Simulation summary

Within HSEsol, ZnNa₂Br₄ (space group Cmmm) (+2% biaxial strain in the (001) plane, other dimensions held) is found to have a calculated energy band gap of 4.3 eV. Within r²SCAN, Heusler Co2FeGe (space group Fm-3m) is found to have a calculated energy band gap of 0.0 eV. Within r²SCAN+D3(BJ), TaMo2Se4Te2 (space group P3m1) is found to have a calculated energy band gap of 0.0 eV. Sr2AuAsO6 (space group C2/m) (+0.75% biaxial strain in the (010) plane) was studied in mBJ, where its calculated energy band gap equals 2.5 eV. PbFBr (space group Cmcm) was studied in r²SCAN+rVV10, where its calculated energy band gap equals 3.3 eV. Ag₃Au₂Ca₂ (space group C2/m) was studied in r²SCAN, where its calculated energy band gap equals 0.0 eV. Hf2B3 (space group Cmcm) was studied in r²SCAN+rVV10, where its calculated energy band gap equals 0.0 eV. AuPt₆Fe (space group P4/mmm) was studied in GGA-PBEsol, where its calculated energy band gap equals 0.0 eV. C₂₀H₁₆Br₄FeS₈Se₈ (space group P-1) (+0.5% uniaxial strain along [010]) was studied in HSE06+D3(BJ), where its calculated energy band gap equals 0.0 eV. Within HSE, Cd₂MgTe₃ (space group Cc) (+1% uniaxial strain along [010]) is found to have a calculated energy band gap of 2.1 eV. CoLaGe₃ (space group I4mm) was studied in rSCAN, where its calculated energy band gap equals 0.0 eV. In experiments on it, the band gap is 0 eV (a metal, no gap). Within GGA-PBEsol, Mo2IrCo2Pt3 (space group Pmm2) is found to have a calculated energy band gap of 0.0 eV. Within GGA-PBEsol, Ni₅Ba₆O₁₅ (space group R32) (remark: doubtful: the gap is so narrow that the bands may be crossed or inverted) is found to have a calculated energy band gap of 0.1 eV. AuNaO₂ (space group Cmcm) was studied in HSE06@PBE, where its calculated energy band gap equals 2.9 eV. Within GGA-PBEsol, Zr₃PbBa₂O₉ (space group C2) (+3.6% biaxial strain in the (100) plane) is found to have a calculated energy band gap of 3.2 eV. KCNTe (space group Pbcm) was studied in HSE06@PBE, where its calculated energy band gap equals 3.6 eV.